DFT results

Crystal & Space group & Case & experimental value & Theory & Remark & Work function [eV] \\
\hline
CaCrO3 & - & (001)-cut slab, about 8 Å thick, with Se for the outermost O & - & MVS & - & 5.6 \\
RuCoNi2 & P-6m2 & (11-20) surface, 5.1 Å film & - & WC & - & 4.2 \\
BaPt4In6 & I-42m, tetragonal & (001)-oriented surface, 14.9 Å film & - & r²SCAN+SOC & - & 4.0 \\
CaIn2Ga2 & I4/mmm & (100) surface, 4.6 Å film & - & HSE06 & - & 4.1 \\
BaGa2Si2 & Cmcm & (110) surface, 11.9 Å film & - & rev-vdW-DF2 & - & 3.1 \\
BaAu2InSn & P4/nmm, tetragonal & (110)-oriented surface, 4.9 Å film & - & PBEsol & - & 3.5 \\
IrRhIn2 & Fm-3m, cubic & (110)-oriented surface, 9.1 Å film & - & HISS+SOC & - & 4.8 \\
Sc2Sb2Se3Te3 & - & Pb substituting for Sb (3-fold site) in a sheet, 12.5% Pb & - & r²SCAN & doubtful & 5.1 \\
ScPd5Zn4 & P4/mmm & (101) surface, 9.3 Å film & - & r²SCAN & - & 4.2 \\
Nb2W & I4/mmm, tetragonal & (001)-oriented surface, 9.7 Å film & - & HSE03 & - & 3.9 \\
GdTe2 & P4/nmm & (100) surface, 6.6 Å film & - & PBEsol & - & 4.3 \\
V4Mo5 & I4/mmm, tetragonal & (100)-oriented surface, 9.1 Å film & - & vdW-DF-cx & - & 3.4 \\
Au2CuZn4 & R-3m & (0001) surface, 20.4 Å film & - & HSEsol & doubtful & 4.2 \\
ScZrS & P4/nmm, tetragonal & (100)-oriented surface, 7.2 Å film & - & r²SCAN & - & 3.3 \\
CoPt8 & I4/mmm, tetragonal & (110)-oriented surface, 5.8 Å film & - & GAM & doubtful & 5.3 \\
Ni2CuAl4 & R-3m, rhombohedral & (11-20)-oriented surface, 6.1 Å film & - & optB88-vdW & - & 4.6 \\
NiAgCu2 & R3m, rhombohedral & (11-20)-oriented surface, 6.6 Å film & - & r²SCAN & doubtful & 4.3 \\
CaPtSn & P-62m, hexagonal & (10-10)-oriented surface, 6.4 Å film & - & r²SCAN+SOC & - & 2.8 \\
NbPdGa & I4mm & (110) surface, 10.2 Å film & - & TM & - & 4.3 \\
Ba2Pt & R-3m & (11-20) surface, 13.5 Å film & - & TM & - & 2.3 \\
V4Au2CN & P-3m1 & (10-10) surface, 7.6 Å film & - & HSE06 & - & 3.4 \\
Sr6RhSb2 & P-62m, hexagonal & (10-10)-oriented surface, 15.0 Å film & - & r²SCAN & - & 2.4 \\
RhAu4 & - & (101)-cut slab, about 10 Å thick ({531} on the underlying cubic axes), with Pt for the outermost Au & - & HISS+SOC & - & 5.4 \\
FePd3Cu & Cmcm & (100) surface, 3.9 Å film & - & HSE06 & - & 4.8 \\
BaSrIrGa & R3m, rhombohedral & (11-20)-oriented surface, 6.5 Å film & - & r²SCAN+SOC & - & 2.6 \\
Li4IrO5 & I4/m & (100) surface, 9.9 Å film & - & r²SCAN & doubtful: the cell's symmetry or starting geometry may have kept it from a lower structure & 5.4 \\
BaSr2Au6 & - & (10-10) film, about 7 Å thick ({11-20} on the underlying hexagonal axes), with Ag for the outermost Au & - & HSE06 & - & 3.3 \\
TiNbVIr & - & (110)-cut slab, about 13 Å thick, with Pt for the outermost Ir & - & PBEsol & - & 4.5 \\
PtSn4 & P4/nbm, tetragonal & (101)-oriented surface, 8.5 Å film & PtSn4 (orthorhombic PtSn4, Ccce): work function 4.7 eV (film, (010) face, photoemission secondary electron cut-off) & r²SCAN & - & 4.2 \\
InSb2Se & - & neutral Se antisite on the In site (Se_In) in a sheet, 36-atom cell & - & HSE06 & doubtful & 5.6 \\
Fe5Ga & C2/m & (100) surface, 10.3 Å film & - & r²SCAN & - & 3.9 \\
LaZn2GaAl & - & (100)-cut slab, about 10 Å thick ({100} on the underlying tetragonal axes), with Pb for the outermost Al & - & PBEsol & - & 3.9 \\